SevenNet-0 (machine-learned potential) predicts that AuIn₂ in R3m has an average volume per atom of 24 Å³/atom. As measured, AuIn2 (Fm-3m) has a volume of 22.91 Å³/atom (diffraction).
SevenNet-0+D3(BJ) (machine-learned potential) gives Cu₂Se in Pn3̄m a single-crystal elastic constant C11 of 50.70 GPa, a single-crystal elastic constant C12 of 53.79 GPa and a single-crystal elastic constant C44 of -7.91 GPa.
SevenNet-0 (machine-learned potential) gives Li₃AuO in Pm3̄m a longitudinal acoustic velocity (polycrystalline average) of 3.961 km/s, a polycrystalline transverse sound velocity of 2.113 km/s and a θ_D from elastic constants of 296.9 K.
r²SCAN gives CdZn₃S₂Te₂ in Cmm2 (-2% biaxial strain parallel to (010)) an average volume per atom of 25 Å³/atom.
r²SCAN predicts that ZnSb₂P₂I₂ in R3m has a density of electronic states g(E) within roughly 0.4 eV on either side of the Fermi level of 0.390 states/eV per atom.
HSE06@PBE predicts that Rb₂Sn₂Cl₃I₃ in Pmmm has a computed direct gap E_g,dir of 0.657 eV.
GGA-PBE gives dolomite-type MgCdC2O6 in R-3 (+3.6% shear strain between [1-100] and [0001]) a strain energy of 1.613 meV per atom and a shear stress component of 1.335 GPa.
PET-OMAD-S (machine-learned potential) predicts that stephanite (Ag₅SbS₄) (+2% biaxial strain parallel to (010)) has an average volume per atom of 20 Å³/atom. Measurements on unstrained Ag5SbS4 (Cmc21) find a volume of 20.80 Å³/atom (diffraction).
HSE predicts that Mn2OTe in P3m1 has a largest on-site spin moment of 4.531 Bohr magnetons.
r²SCAN gives CuAu-I Al₀.₅Ga₀.₅As (+3% biaxial strain parallel to (110)) a strain energy of 14.66 meV per atom and a mean in-plane stress σ_∥ (positive = tensile) of 3.308 GPa.
PET-OMAD-S (machine-learned potential) predicts that Y2ScNbO7 in Cm (+1.2% biaxial strain in the (010) plane) has a strain energy of 2.286 meV per atom and a mean in-plane stress σ_∥ (positive = tensile) of 1.953 GPa.
GGA-PBE gives Sc₂AlP₃ in P6̄m2 a density of electronic states g(E) within roughly 0.2 eV on either side of the Fermi level of 0.181 states/eV per atom.
PBE+U gives BiCrSnO₅ in C2/m an average volume per atom of 16 Å³/atom.
r2SCAN+rVV10 gives AlB₂N₃ in C2/m (at 2 gigapascals) a lattice constant a of 13.20 Å, a unit cell dimension b of 2.653 Å, a length of lattice vector c of 7.917 Å, a crystallographic density D_x of 2.555 g cm⁻³, a mean nearest-neighbour distance of 1.484 Å and a minimum first-shell distance around B of 1.405 Å.
GGA-PBE predicts that Sm₂Fe₃Ge₅ in Ibam has an average volume per atom of 17 Å³/atom.
GGA-PBEsol gives Cs₂SnGeI₆ in P4/m (-3% [100] uniaxial strain) (remark: doubtful: the gap is so narrow that the bands may be crossed or inverted) a computed electronic band gap of 0.1 eV. Experiment gives Cs2SnGeI6 (alloy, R3m) a band gap of 1.5 eV (film, optical absorption).